DFT results

Mg2NiH4 in I-42m
functional: HSE06 hybrid DFT
calculated bandgap energy: 0.62 eV
expt.: Mg2NiH4 (low-temperature monoclinic, C2/c): band gap = 1.68 eV (powder, resistivity and reflection)

Al3BC in P6_3/mmc, hexagonal
functional: HSE06 hybrid DFT
calculated bandgap energy: 0.99 eV

B2C2O11Ta2 in Cm, monoclinic
functional: r²SCAN+rVV10
calculated bandgap energy: 4.01 eV

AsCl8Ga in F-43m, cubic
functional: HSE06 hybrid DFT
calculated bandgap energy: 1.97 eV

Lu2PtH2Se in R3m
functional: HSE06 hybrid DFT
calculated bandgap energy: 0.00 eV

BiO(HCO2) in Cmme, orthorhombic
functional: HSE06 hybrid DFT
calculated bandgap energy: 3.59 eV

Ge2Li7O10V in Cm, monoclinic
functional: DD-r²SCANH with spin-orbit coupling
calculated bandgap energy: 7.75 eV

CuBS2 in I-42d
functional: r²SCAN+rVV10
calculated bandgap energy: 1.91 eV
expt.: band gap = 3.61 eV (powder, UV-Vis diffuse reflectance)

LaBiTa2O8 (lanthanum bismuth tantalum oxide) in C2, monoclinic
functional: r²SCAN+rVV10
calculated bandgap energy: 4.06 eV

AsCs2F3Zr in P3m1, trigonal
functional: r2SCAN meta-GGA
calculated bandgap energy: 1.63 eV

cubic yttrium oxide in Ia-3, cubic
functional: HSE06 hybrid DFT
calculated bandgap energy: 5.65 eV
expt.: band gap = 5.6 eV (approximate)

ILuO3Zr in C2/m, monoclinic
functional: optB86b-vdW
calculated bandgap energy: 2.88 eV

Pb5Sn(CO3)6 in Cm
functional: HSE06 hybrid DFT
calculated bandgap energy: 4.24 eV

M-yttrium niobate
functional: HSE06 hybrid DFT
calculated bandgap energy: 5.28 eV
expt.: band gap = 4.1 eV

F3GeRb in R3m, rhombohedral
functional: HSE06 hybrid DFT
calculated bandgap energy: 5.33 eV

AlGe2RbTe6 in P1, triclinic
functional: HSE06 hybrid DFT
calculated bandgap energy: 1.55 eV

Li2InSb (lithium indium antimonide) in Fm-3m, cubic
functional: HSE06 hybrid DFT
calculated bandgap energy: 0.00 eV

BHf2Se MAX phase
functional: DFT-LDA
calculated bandgap energy: 0.00 eV

zinc-blende magnesium sulfide
functional: evGW0
calculated bandgap energy: 5.82 eV

RaCO3 (radium carbonate) in P6_3mc, hexagonal
functional: r2SCAN meta-GGA
calculated bandgap energy: 4.79 eV

CsZn4P3 (cesium zinc phosphide) in P4/mmm, tetragonal
functional: HSE06 hybrid DFT
calculated bandgap energy: 0.89 eV

RbLaMo2O8 (rubidium lanthanum molybdenum oxide) in P4/nnc, tetragonal
functional: HSE06 hybrid DFT
calculated bandgap energy: 5.31 eV

NaSnCl3 (sodium tin trichloride) in Pnma, orthorhombic
functional: DD-r²SCANH with spin-orbit coupling
calculated bandgap energy: 5.31 eV

Cl4ILaTl2 in P4/mmm, tetragonal
functional: DFT (PBEsol)
calculated bandgap energy: 2.41 eV

AgBiS2 (silver bismuth sulfide) in R-3m, rhombohedral
functional: HSE06 hybrid DFT
calculated bandgap energy: 1.09 eV
expt.: AgBiS2 (phase not stated): optical gap = 0.9 eV (reflectivity)

K2Si2O5 in C2/c
functional: HSE06 hybrid DFT
calculated bandgap energy: 5.96 eV

Cs2GeF6 in Fm-3m
functional: DD-r²SCANH with spin-orbit coupling
calculated bandgap energy: 12.73 eV

C2Lu4PbSb in P6_3/mmc, hexagonal
functional: r²SCAN+rVV10
calculated bandgap energy: 0.00 eV

PaMnB2 in Pnma
functional: r2SCAN meta-GGA
calculated bandgap energy: 0.00 eV

LaIrGe in I41md
functional: r2SCAN meta-GGA
calculated bandgap energy: 0.00 eV
expt.: band gap = 0 eV (tI12 (LaPtSi), a metal, no gap)

tetragonal lead titanate
functional: HSE06 hybrid DFT
calculated bandgap energy: 3.21 eV

RbAgSe (rubidium silver selenide) in Cmcm, orthorhombic
functional: DD-RSH-CAM with spin-orbit coupling
calculated bandgap energy: 3.36 eV